Formula, Symmetry, System, Functional, Remark, Result, experiment
CuCoS2, R-3m, -, HSE06, -, theoretical band gap 1.3 eV, -
MnBi2Te4, P-1, "neutral Va(Bi) (7-fold site), 28-atom supercell, elemental reference states", PBEsol, not the ground state, formation energy 0.8 eV, -
Zr4InSiC2, P-6m2, "neutral Va(In), 32-atom supercell, elemental reference states", r²SCAN, -, formation energy 2.8 eV, -
In4GaAl2P7, Imm2, "Se(P) (site 3 of 7), 1 of 14 replaced", MACE-MPA-0 (machine-learned potential), -, substitution energy -0.2 eV, -
Sc3PtZn3Si2(10-10), P-62m, t_film = 5.6 Å, r²SCAN, -, work function 3.5 eV, -
RbNaCdO2, C2/c, -, r²SCAN, -, hole mass (harmonic mean over directions) 1.408 m_e, -
Ti6NiBi2, P31m, "neutral Va(Ti) (13-fold site), 27-atom supercell, elemental reference states", LDA, doubtful: it includes the strain energy of another functional's geometry, formation energy 1.9 eV, -
Fr2SnI4, -, "slab cut parallel to the (100) plane, slab thickness of about 12 Å, surface indexed in the ordered cell", HISS, -, theoretical band gap 2.0 eV, -
PtPd2Te4Se2, Cm, -, PBEsol, "doubtful: the average over energy may be far from the value at the Fermi level itself, and can even change the other way", density of states within about 0.4 eV of the Fermi level 0.416 states/eV per atom, -
Cu7Zn2, -, "slab cut parallel to the (10-10) plane, approx. thickness 12 Å, Ag instead of the outermost Cu", PBEsol, -, mean distance to the nearest neighbour 2.447 Å; height between the outermost atoms 10.68 Å; distance from a replaced site to the nearest atom of the rest of the film 2.629 Å, -
W3Ir, Pm-3n, -, optB88-vdW, -, formation energy 0.0 eV/atom, -
Rb2Ag2ZrSe2Te2, C2, "neutral Se vacancy, 36-atom cell", HSE06, -, theoretical widest gap near the Fermi level 2.179 eV; theoretical gap between filled and empty levels 2.179 eV, -
CsAuClF2(100), C2/m, t_film = 9.4 Å, r²SCAN, -, mean distance to the nearest neighbour 2.264 Å; distance between the film's outermost nuclei 10.30 Å; shortest distance between two atoms 1.927 Å, -
triclinic CuWO4, -, "Te(Cu), 1 of 4 replaced", PBE0, not the ground state; doubtful: the cell isn't fully relaxed, theoretical widest gap near the Fermi level 1.115 eV; theoretical gap between filled and empty levels 1.115 eV; net spin moment of the cell 1 μB; largest spin moment on one atom 0.793 μB, "undoped CuWO4 (triclinic, wolframite-related, P-1): band gap 2.3 eV (300 K, optical absorption)"
NiAgCu5(11-20), R3m, t_film = 6.5 Å, WC, -, net magnetic moment 0.1 μB/atom, -
SnSb3, Pmm2, "As substituting for Sb (next to 2 Sb and 4 Sn), 1 in 24", PBEsol, doubtful, substitution energy 0.1 eV, -
Cs4CrS4, I-42m, -, vdW-DF2, -, theoretical band gap 0.8 eV, -
MnRuIrGa, R3m, "neutral Va(Mn), 32-atom simulation cell", r²SCAN, -, density of states within about 0.4 eV of the Fermi level 0.554 states/eV per atom; spin polarisation near the Fermi level 11.26 %; net spin moment of the cell 3.104 μB; largest spin moment on one atom 3.417 μB, -
CoCu7(010), P21/m, t_film = 6.2 Å, HSEsol, doubtful: the result may have an error that comes from the set-up or the analysis, largest spin moment on one atom 2.040 μB, -
Ca3InGa(001), Cmcm, t_film = 7.9 Å, HLE17, -, work function 3.4 eV, -
MgTi2Pd4Zn, R-3m, "neutral Pd vacancy (14-fold site), 32-atom cell, from the pure elements", PET-OMat-S (machine-learned potential), -, formation energy 1.8 eV, -
Sr3Ga2O6, I4/mmm, "(101) surface, 11.3 Å film", MS1, -, ionization energy 4.9 eV, -
HgZn4SeTe4, R3m, -, PET-OMat-S+D3(BJ) (machine-learned potential), -, elastic constant C44 17.61 GPa; Poisson's ratio (Hill average) 0.318; longitudinal speed of sound in a polycrystal 3.443 km/s; transverse speed of sound in a polycrystal 1.777 km/s; elastic Debye temperature 194.2 K, -
CuSbS2, C2/c, -, r²SCAN, doubtful: it relaxed to a cell whose proportions differ from the given one's by over 8%, formation energy -0.2 eV/atom, "CuSbS2 (Pnma): formation enthalpy -126.9 kJ/mol (powder, 298 K, EMF with a Cu+ solid electrolyte)"
Ga2Al2BN5, Imm2, "Si(N) (site 1 of 5), with 10% silicon", HSE06, doubtful, net spin moment of the cell 0.333 μB; largest spin moment on one atom 0.142 μB, -
Co4Ni3Ag, P-4m2, "Pd(Co) (site 3 of 3), 1 of 16 replaced", PBEsol, -, density of states within about 0.4 eV of the Fermi level 1.115 states/eV per atom; spin polarisation near the Fermi level -63.33 %; net spin moment of the cell 32.28 μB; largest spin moment on one atom 1.752 μB, -
Pb2Sn2SeTe3(10-10), R-3m, t_film = 5.1 Å, r²SCAN, -, electron affinity 4.1 eV, -
wulfenite (PbMoO4), I41/a, -, PET-OMat-S (machine-learned potential), -, bulk modulus 66 GPa, "bulk modulus 64 GPa (scheelite type, 298 K, K' fixed at 4)"
CoNiCu(110), P4mm, t_film = 6.9 Å, PBEsol, -, density of states within about 0.2 eV of the Fermi level 1.291 states/eV per atom; spin polarisation near the Fermi level -72.55 %; largest spin moment on one atom 1.881 μB, -
Y2AgSn, P4/mmm, -, HSE06, -, density of states within about 0.4 eV of the Fermi level 0.607 states/eV per atom, -
CrIr2Rh, P4/mmm, -, PBEsol, -, density of states within about 0.4 eV of the Fermi level 0.804 states/eV per atom; spin polarisation near the Fermi level 37.16 %; largest spin moment on one atom 1.599 μB, -
ZrTiAg, -, "(100) film, about 9 Å thick, with Hg for the outermost Ag", LDA, -, work function 3.1 eV, -